DFT results

| crystal | symmetry | observed | method | result |
|---|---|---|---|---|
| Tl2ReBr6 | Fm-3m | - | r²SCAN+rVV10 | ΔE to next VB (same spin) 0.04 eV |
| Ba3BiI3 | Pm-3m | - | r²SCAN+rVV10 | average electron effective mass 0.45 m₀ |
| Co14IrPt | P4/mmm | - | r²SCAN | total DOS at the Fermi energy calculated with SOC 0.76 per eV per atom; cohesive energy Ec including the spin-orbit interaction 4.77 eV atom⁻¹ |
| C6H8O4 | P-1 | volume = 9.30 Å³/atom (150 K, diffraction) | r²SCAN+rVV10 | average volume per atom 9 Å³ per atom |